Simulation summary

Calculations on tetragonal Sn₂NiOsNb₂ (I-42d) with PET-OMat-S (machine-learned potential) yield a V/N of 19 Å^3/atom.

Calculations on tetragonal Ru₂TaMg (P4/mmm) with r2SCAN yield a DOS within ~0.2 eV of EF of 0.520 states/eV per atom and an average vF of 4.902 10⁵ m/s.

Calculations on hexagonal Ni₂Si₃ (P6₃/mmc) with PBEsol yield a formation energy from the elements of -0.5 eV atom⁻¹.

Calculations on orthorhombic Ta₃Ti₃Si₄ (Amm2) with optB86b-vdW yield a theoretical VBM–CBM gap of 0.0 eV.

As measured, unstrained ZnAl2O4 (Fd-3m) has a volume of 9.44 Å³/atom (diffraction). With PBEsol, we obtain for ZnAl2O4 spinel (Fd-3m) (-2.25% uniaxial strain along [111]) a V/N of 9 Å^3/atom.

Calculations on monoclinic ordered NaTlSe₂.₅S₀.₅ (Cm) with PBEsol yield a vL (polycrystal) of 2.406 km/s, a S-wave velocity of the polycrystalline material of 1.357 km/s and a Debye temperature ΘD from the average sound velocity of 150.9 K.

With HSE06, we obtain for Ta3In (P4/mmm) (+2.4% uniaxial strain along [001], other dimensions held) a theoretical VBM–CBM gap of 0.0 eV.

Calculations on cubic GaPdHfLi (F-43m) with TPSS yield a theoretical VBM–CBM gap of 0.8 eV.

With HSE06, we obtain for monoclinic Al₂Ag₂Mg (C2/m) (+3.6% biaxial strain in the (001) plane) (remark: without LO-TO splitting) a top zone-centre optical mode of 279 cm^-1.

With LDA, we obtain for trigonal ordered Si₀.₅Ge₀.₂₅Sn₀.₂₅ (P3m1) a lowest q = 0 optical phonon frequency ν_opt (minus sign if imaginary) of 48.31 cm^-1.

With r2SCAN, we obtain for tetragonal Co₂RhTi₃ (P4/mmm) (remark: doubtful) an elastic stiffness constant C44 of 82.54 GPa, a Poisson's ratio (Voigt–Reuss–Hill average) of 0.308, a vL (polycrystal) of 6.202 km/s, a S-wave velocity of the polycrystalline material of 3.266 km/s and a Debye temperature ΘD from the average sound velocity of 453.0 K.

With MACE-MPA-0 (machine-learned potential), we obtain for rhombohedral Hf₃CN (R3m) a V/N of 14 Å^3/atom.

With r2SCAN+D4, we obtain for rhombohedral TlBa₂KI₆ (R3) a formation energy from the elements of -1.9 eV atom⁻¹.

Calculations on β-GaS (P63/mmc) (+0.75% uniaxial strain along [0001]) with rev-vdW-DF2 yield an E(ε) − E(0) of 0.047 meV atom⁻¹ and an applied uniaxial stress (σ > 0 for tension) of 0.226 GPa.

Calculations on tetragonal AgSrSCl (P4/nmm) (-1.2% uniaxial strain along [001]) with r2SCAN+D3(BJ)-ATM (remark: without LO-TO splitting) yield a top zone-centre optical mode of 276 cm^-1.

With PBEsol, we obtain for ScGaO3 (R32) a lowest q = 0 optical phonon frequency ν_opt (minus sign if imaginary) of 170.6 cm^-1, an average ε∞ of 4.666, an orientation-averaged phonon thermal conductivity at 300 K of 7.412 W m⁻¹ K⁻¹, a basal-plane (⊥ c) lattice thermal conductivity at T = 300 K of 7.559 W m⁻¹ K⁻¹, a c-axis phonon thermal conductivity κph at T = 300 K of 7.120 W m⁻¹ K⁻¹ and a direction-averaged lattice contribution to the thermal conductivity at 300 K with every element isotopically pure of 7.432 W m⁻¹ K⁻¹.

Experiment gives MgSiO3 (Pbca) a volume of 10.40 Å³/atom (diffraction). With SevenNet-0 (machine-learned potential), we obtain for orthorhombic MgSiO₃ (Ibam) a V/N of 14 Å^3/atom.

With PBEsol, we obtain for cubic MnVRb₂F₆ (Fm-3m) a largest atomic spin magnetic moment of 4.364 μB.

Calculations on monoclinic Hf₃SrBaSe₈ (Cm) with r2SCAN yield a V/N of 30 Å^3/atom.

With AM05, we obtain for tetragonal AgTaSc (P4/nmm) a formation energy from the elements of -0.1 eV atom⁻¹.

Calculations on monoclinic BiRb₂SbO₄ (C2) (-3% uniaxial strain along [100]) with r2SCAN+SOC yield a V/N of 21 Å^3/atom.

With PBEsol, we obtain for La3YSe6 (P3m1) (remark: doubtful) an electron band mass of 0.65 m_e.

With PBEsol, we obtain for cubic SnZrBa₂O₆ (Fm-3m) (at 4.5 GPa) a V/N of 14 Å^3/atom.

With HSE06, we obtain for orthorhombic SnAg₃ (Pmm2) (remark: doubtful) an average vF of 10.38 10⁵ m/s.

Calculations on trigonal RuMo₃N₄ (P-3m1) with HSE06 yield a formation energy from the elements of -0.1 eV atom⁻¹.

Calculations on Rb2MgGeTe4 (I-42m) (+0.8% biaxial strain in the (100) plane) with B3LYP yield a theoretical minimum direct energy gap of 2.114 eV.

Calculations on tetragonal NiRhMg₄ (I422) with PET-OMat-S (machine-learned potential) yield a lowest q = 0 optical phonon frequency ν_opt (minus sign if imaginary) of 65.32 cm^-1.

Experiment gives Lu2SrS4 (CaFe2O4 type, Pnma) a density of 5.84 g/cm³ (X-ray density). With r2SCAN, we obtain for cubic Lu₂SrS₄ (Fd-3m) a density of 4.940 g/cc, an average nearest-neighbor distance of 2.720 angstrom, a cell length a of 11.50 angstrom and an average distance from the S site to its 4 nearest neighbors of 2.731 angstrom.

With r2SCAN, we obtain for rhombohedral BiRbKCsF₆ (R3) a formation energy from the elements of -2.8 eV atom⁻¹.

With AM05, we obtain for tetragonal AlV₃ (P4/mmm) (-2.4% biaxial strain in the (100) plane) a DOS within ~0.2 eV of EF of 0.782 states/eV per atom, an average vF of 2.648 10⁵ m/s, an E(ε) − E(0) of 13.72 meV atom⁻¹ and a mean biaxial stress (tension positive) of -6.667 GPa.

With OFR2, we obtain for orthorhombic Au₂Pd₃Sr (Cmmm) (remark: doubtful: the average over energy may be far from the value at the Fermi level itself, and can even change the other way) a DOS within ~0.4 eV of EF of 0.591 states/eV per atom.

Calculations on Sr9Te2Se (C2/m) with PBEsol yield a V/N of 45 Å^3/atom.